Calculated properties

When Al3Pd4Mg (space group Im-3m) is calculated with r2SCAN meta-GGA, the solar absorptance of a flat surface is 24 %, the localised surface plasmon Q factor (−ε_1/ε_2) for 633 nm light is 3.62, the spectral reflectance at 633 nm is 85 % and the light transmittance τ_v of a layer of thickness 10 nm under daylight illumination is 67 %.

When OsYGe3 (space group I4mm) is calculated with DFT-LDA, the net spin moment is 0.0 μB per atom.

We ran r2SCAN+rVV10 on PdK2SeS (space group C2/m) (remark: without LO-TO splitting) and found that its ω_max(Γ) is 302 cm^-1.

When Zr3B4C (space group R-3m) is calculated with r2SCAN, quasi-harmonic to first order, the average linear CTE at 300 K (r2SCAN) is 5.3 ×10⁻⁶ K⁻¹, the average linear thermal expansion coefficient from 300 to 1000 K calculated with r2SCAN is 6.8 ×10⁻⁶ K⁻¹, the r2SCAN Grüneisen parameter γ at 300 K is 1.42 and the isochoric temperature derivative of pressure at 300 K from r2SCAN is 3.65 MPa/K.

We ran PBEsol with the coupling to phonons on hafnium phosphide (space group Fm-3m) and found that its electronic specific heat coefficient γ is 3.22 mJ/(mol K²).

We ran r2SCAN with independent particles and HSE06's gap, at 589 nm on magnesium molybdate (space group P-421m) (gap: HSE06, wavelength: 589, thickness: 500) and found that its n(589 nm) is 2.42 and its birefringence at 589 nm is 0.194. Experimentally, MgMoO4 (C2/m) has a refractive index of 1.83 (powder, at 589 nm, middle principal value, grain immersion in white light).

We ran r2SCAN meta-GGA on AlMg4NaP4 (space group P-3m1) (gap: HSE06, wavelength: 589, thickness: 500) and found that its calculated E_P at the smallest direct gap is 0.04 eV.

When CrTe2Cl (space group Cmcm) is calculated with r2SCAN+rVV10, the calculated density is 5.04 g/cc, the energy above the convex hull of competing phases is 21 meV/atom, the cohesive energy is 3.22 eV atom⁻¹ and the density of states at the Fermi energy is 0.02 per eV per atom.

We ran HSE06 hybrid DFT on wurtzstannite copper zinc tin sulfide and found that its calculated minimum direct energy gap is 1.22 eV.

When BePt2 (space group I4/mmm) is calculated with phonons alone in r2SCAN, at 300 K, the r2SCAN electron mean free path at 300 K is 17.1 nm.

We ran r2SCAN meta-GGA on Ba2Nb3VO12 (space group P1) and found that its mean atomic volume is 14 Å³ per atom.

We ran r2SCAN+rVV10 on HgRb2Te2 (space group Ibam) and found that its static dielectric constant is 9.